rock-salt HfN in Fm-3m, +2% uniaxial strain along [001] by SevenNet-l3i5 (machine-learned potential) -> strain energy per atom 5.737 meV atom⁻¹, stress along the uniaxial loading direction (positive for tension) 7.672 GPa
body-centered cubic Ta, +3% biaxial strain in the (001) plane by GGA-PBEsol -> density of states within about 0.2 eV of the Fermi energy 1.394 states/eV per atom, average v$_F$ 5.586 10⁵ m/s, directionally averaged bare plasma frequency 8.732 eV, ab-plane unscreened plasma frequency 8.431 eV, intraband plasma energy for polarisation parallel to the c axis 9.303 eV, bulk resistivity × MFP, directional mean 4.268 10⁻¹⁶ Ω m²; vs experiment: unstrained Ta (Im-3m): plasma energy = 6.2 eV, plasma energy = 7.2 eV (295 K, Drude fit)
B1 ScSb, at 1.5 GPa by GGA-PBEsol -> elastic stiffness coefficient c$_{44}$ 22.71 GPa, ν$_H$ 0.287, longitudinal acoustic velocity (polycrystalline average) 4.741 km s⁻¹, transverse elastic wave velocity in the polycrystal 2.590 km s⁻¹, elastic-constant Debye temperature T$_D$ 298.1 K
cubic ZnTe in F$\bar{4}$3m, at 2 GPa by PBEsol on HSE06 bands + spin-orbit coupling -> isotropic average of the electron mobility at T = 300 K 1548 cm2/V·s, orientation-averaged mobility of holes at 300 K 201.9 cm2/V·s; vs experiment: ZnTe (F-43m) at ambient pressure: electron mobility = 340 cm²/(V s) (298 K); ZnTe (zinc blende, F-43m) at ambient pressure: hole mobility = 100 cm²/(V s) (approximate)
antiperovskite Sc$_3$InC in Pm$\bar{3}$m by GGA-PBEsol (remark: doubtful: the average over energy may be far from the value at the Fermi level itself, and can even change the other way) -> density of states within about 0.4 eV of the Fermi energy 0.334 states/eV per atom
rhombohedral NaSbTe$_2$ in R$\bar{3}$m by LDA -> computed VBM–CBM gap 0.67 eV; vs experiment: NaSbTe2 (alloy, Fm-3m): band gap = 0.47 eV
B11 ZrAg in P4/nmm by rVV10 -> density of states within about 0.2 eV of the Fermi energy 0.590 states/eV per atom, average v$_F$ 4.569 10⁵ m/s
tetragonal B$_2$NAs in P$\bar{4}$m2, +2% biaxial strain in the (001) plane, other dimensions held by GFN1-xTB (tight binding) -> computed minimum direct energy gap 2.121 eV